Cs$_2$PbHgBr$_6$ in No. 123 / WC (remark: doubtful: it includes the strain energy of another functional's geometry) / formation energy: -1.26 eV/atom
InAl$_2$ in No. 164 / PBE / near-Fermi-level density of states (DOS, window half-width ≈ 0.2 eV): 0.426 states/eV per atom / average v$_F$: 12.93 10⁵ m/s
In$_2$Ga$_3$AlN$_6$ in No. 6, +1.5% isotropic strain within the (001) plane / PBE / cell length a: 5.819 angstrom / b: 3.361 angstrom / length of lattice vector c: 8.135 angstrom / crystallographic density D$_x$: 5.739 g/cm3 / mean nearest-neighbour distance: 1.986 angstrom / shortest In–neighbor distance in the first coordination shell: 2.118 angstrom
PtNiGe$_2$ in No. 31, uniaxially strained by -1% along [010] / PBE / theoretical VBM–CBM gap: 0.00 eV
Sn$_4$SiGe$_5$ in No. 44, +1.5% isotropic strain within the (001) plane / rev-vdW-DF2 / near-Fermi-level density of states (DOS, window half-width ≈ 0.2 eV): 0.097 states/eV per atom
InBiFe$_2$O$_6$ in No. 146 / PBE / formation energy: -1.29 eV/atom
ThO2 in Fm-3m / r2SCAN / cell volume per atom: 14.6 Å³/atom; vs experiment: volume 14.63 Å³/atom (diffraction)
TaNb$_2$N$_3$ in No. 155, -1% isotropic strain within the (0001) plane / PBEsol / E$_{strain}$: 5.588 meV/atom / mean in-plane stress σ$_∥$ (positive = tensile): -8.230 GPa